First-principles data

When Fe1 K1 O2 [R32] is calculated with r2SCAN+U, the density is 2.83 g/cm³.
We ran r2SCAN+rVV10 on S1 V1 [Cmcm] and found that its largest atomic moment is 2.21 μB, its magnetisation is 0.00 T and its lead of parallel spins over the best other order is -353 meV per magnetic atom.
We ran DFT (r2SCAN) on CaPd4Cd3 [I4/mmm] and found that its magnetic moment is 0.00 μB per atom.
When Si1 Sn2 Ti5 [I4/mcm] is calculated with DFT-PBE, the formation energy is -0.52 eV per atom.
When Ag1 Bi1 La1 Sb1 [P4/nmm] is calculated with DFT (r2SCAN), the shear modulus is 25 GPa and the Young's modulus is 66 GPa.
When UOI [P4/nmm] (compare: mixture) is calculated with LDA against the same mixture, the energy in LDA above the mixture of its competing phases is 54 meV per atom.
When Ba1 Mg1 Nd2 O5 [Immm] is calculated with DFT (r2SCAN), the volume is 14.9 Å³ per atom.
We ran hybrid DFT (HSE06) on δ-K3AlF6 and found that its theoretical band gap is 8.83 eV.
We ran hybrid DFT (HSE06) on LiLuO2 [Pnnm] and found that its formation energy is -2.93 eV per atom.
When TlCu2O2 [Imma] is calculated with DFT (r2SCAN), the formation energy is -0.67 eV per atom.
We ran DFT-PBE on spinel FeSc2S4 and found that its density is 3.15 g/cm³, its energy above competing phases is 114 meV/atom, its cohesive energy is 5.04 eV/atom and its states at Fermi level is 1.23 per eV per atom.
We ran DFT (r2SCAN) on H6 Mn2 Sr1 [P6/mmm] and found that its formation energy is -0.32 eV per atom.
We ran hybrid DFT (HSE06) on CsSn2I5 [Cmmm] and found that its theoretical least direct gap is 1.10 eV.
We ran DFT (r2SCAN) on Au1 Bi2 Ir1 La2 [P-4m2] and found that its density is 10.62 g/cm³, its energy above competing phases is 68 meV/atom, its cohesive energy is 4.71 eV/atom and its states at Fermi level is 0.01 per eV per atom.
When Hg1 S4 Si1 Tl2 [I-42m] is calculated with hybrid DFT (HSE06), the theoretical band gap is 1.70 eV.
When La2 Mo1 O6 [C2/c] is calculated with DFT (r2SCAN), the density is 6.40 g/cm³, the energy above competing phases is 214 meV/atom and the cohesive energy is 6.36 eV/atom.
When ordered Hf0.5Ti0.5NCl [P2/m] is calculated with r2SCAN+rVV10, the formation energy is -2.01 eV per atom.
We ran derived from the RPA on formation and cohesion (on PBEsol's orbitals) on Cu5 Li1 Si2 [P4/mmm] and found that its formation energy per Li atom by the RPA is -0.84 eV.
When GdTi3(BO3)4 [R32] is calculated with DFT (r2SCAN), the largest atomic moment is 6.87 μB, the magnetisation is 0.22 T and the lead of parallel spins over the best other order is 0.0 meV per magnetic atom.
When Li2 Mg1 S2 [P42/nmc] is calculated with DFT (r2SCAN), the density is 1.85 g/cm³ and the cohesive energy is 3.67 eV/atom.
When HfSiTe [P4/nmm] is calculated with DFT (r2SCAN), the formation energy is -0.79 eV per atom.
We ran G0W0 with the Bethe-Salpeter equation (from r2SCAN) on Ca2P2S6 [P21/c] and found that its theoretical optical gap by G0W0 and the Bethe-Salpeter equation is 4.41 eV, its energy of the lowest direct exciton by G0W0 and the Bethe-Salpeter equation is 4.45 eV and its theoretical binding energy of the exciton that the optical gap counts is 0.52 eV.
When Au1 Br2 K1 [Pnma] is calculated with r2SCAN+rVV10, the formation energy is -1.02 eV per atom.
When Li7 Sn2 [Cmmm] is calculated with DFT (r2SCAN), the bulk modulus is 29 GPa.
When Mo3 O8 Tl1 [P-3m1] is calculated with DFT (r2SCAN), the magnetic moment is 0.00 μB per atom.
We ran r2SCAN+rVV10 on rock salt TiO and found that its density is 5.42 g/cm³, its cohesive energy is 6.46 eV/atom and its states at Fermi level is 0.507 per eV per atom. Measurements on it find a density of 4.93 g/cm³ (cubic) and a cohesive energy of 6.42 eV per atom (cubic, atomization enthalpy at 298 K, thermochemical cycle).
We ran DFT-PBE on Ni12 Si6 Y1 [R-3m] and found that its density is 6.60 g/cm³, its energy above competing phases is 114 meV/atom, its cohesive energy is 5.16 eV/atom and its states at Fermi level is 0.59 per eV per atom.
We ran DFT (r2SCAN) on Li47 N11 Te7 [Cm] and found that its formation energy is -0.68 eV per atom.
We ran DFT (r2SCAN) on C1 Fe2 Ga2 Lu2 [C2/m] and found that its density is 9.14 g/cm³, its energy above competing phases is -17 meV/atom, its cohesive energy is 4.92 eV/atom and its states at Fermi level is 0.38 per eV per atom.
When I2 Zr1 [P-1] is calculated with r2SCAN+D3, the volume is 32.9 Å³ per atom. Experiment gives I2 Zr1 (P21/m) a volume of 31.61 Å³/atom (diffraction).
We ran DFT (r2SCAN) on O8 P2 Si1 Sr1 [C2/m] and found that its volume is 11.7 Å³ per atom.
When Au1 Cu1 Li1 Si1 [F-43m] is calculated with DFT (r2SCAN), the volume is 13.3 Å³ per atom.